crystal	space group	case	functional	result	experiment
NaLa4NiO8	C2/m	-	r2SCAN+U	magnetic moment 0.00 μB/atom	-
MgZrN<sub>2</sub>	Fd-3m	-	r2SCAN meta-GGA	formation energy -1.59 eV/atom	-
Li<sub>2</sub>AlSi	F-43m	-	DFT (PBE)	volume 15.1 Å³/atom	-
LuYMn<sub>4</sub>	F-43m	-	r2SCAN meta-GGA	calculated band gap 0.00 eV	-
ZnTiF<sub>6</sub>	R-3	-	r2SCAN+U	formation energy -3.26 eV/atom	-
V<sub>3</sub>O<sub>7</sub>	P-1	-	r2SCAN+U	density 3.82 g/cm³	V3O7 (C2/c): density 3.46 g/cm³ (single crystal, macroscopic density)
Pb2FeWO6	P21/c	element: Fe	PBEsol+U+V	mean U by linear response 7.85 eV; mean V to the ligands by linear response 1.04 eV; d share of the valence-band top by PBEsol+U+V 22 %	-
Ti7O9	P-6	-	DFT (PBE)	volume 9.5 Å³/atom	-
hollandite KIr<sub>4</sub>O<sub>8</sub>	C2/m	-	r2SCAN meta-GGA	volume 12.5 Å³/atom	KIr4O8 (I4/m): volume 12.23 Å³/atom (110 K, diffraction)
TlSc<sub>2</sub>F<sub>7</sub>	C2/m	-	HSE06 hybrid DFT	calculated band gap 6.09 eV	-
body-centered tetragonal ZnO	-	-	HSE06 hybrid DFT	calculated band gap 2.54 eV	ZnO (P63mc): band gap 3.37 eV (300 K)
Fe2B2O5	P-1	-	DFT (PBE)	volume 9.9 Å³/atom	-
ScMoF<sub>6</sub>	P-6	-	r2SCAN meta-GGA	largest atomic moment 1.45 μB; magnetisation 0.00 T; lead of parallel spins over the best other order -145 meV per magnetic atom	-
CaBiO<sub>2</sub>Cl	Pcca	spin polarization neglected	r2SCAN+rVV10	calculated band gap 3.03 eV	-
Cr<sub>2</sub>S<sub>3</sub>	R-3c	-	HSE06 hybrid DFT	calculated least direct gap 1.60 eV; density 3.89 g/cm³	Cr2S3 (R-3): band gap 0.98 eV (powder, UV-Vis absorption); Cr2S3 (rhombohedral, R-3): density 3.77 g/cm³
Na<sub>5</sub>LiSi<sub>2</sub>O<sub>7</sub>	P1	-	a learned potential, on a structure that the potential relaxed and DFT didn't	volume by a learned potential, on a structure that it relaxed and DFT didn't 12.06 Å³ per atom; formation energy by a learned potential, on a structure that it relaxed and DFT didn't -2.489 eV per atom; energy above rivals by a learned potential, on a structure that it relaxed and DFT didn't 61 meV per atom	-
KLaFeO3Cl	P4/nmm	-	r2SCAN+U	formation energy -2.47 eV/atom	-
Sr2CdP2	Cmc21	-	HSE06 hybrid DFT	calculated band gap 1.62 eV	-
CsNaSnO<sub>3</sub>	Cmcm	-	r2SCAN+rVV10	density 5.28 g/cm³; cohesive energy 4.18 eV/atom	-
LiBH<sub>4</sub>	F-43m	-	r2SCAN+D4	density 0.79 g/cm³; energy above competing phases 58 meV/atom	LiBH4 (phase not stated): density 0.66 g/cm³ (298 K, orthorhombic)
wolframite-type ScNbO<sub>4</sub>	-	-	r2SCANh	calculated least direct gap 4.97 eV; density 4.84 g/cm³; energy above competing phases -58 meV/atom	band gap 4.8 eV (monoclinic wolframite-type, powder, UV-vis diffuse reflectance)
Ag3Sb	Cmcm	element: Sb	r2SCAN meta-GGA	range of the isomer shifts of ¹²¹Sb's sites 0.00 mm/s; quadrupole coupling of ¹²¹Sb 0.07 mm/s	-
alpha-GaPO<sub>4</sub>	P3<sub>1</sub>21	-	r2SCAN meta-GGA	formation energy -2.31 eV/atom	formation enthalpy -1413 kJ/mol (trigonal)
Lu<sub>2</sub>Zn<sub>17</sub>	R-3m	-	DFT (PBE)	formation energy -0.20 eV/atom	-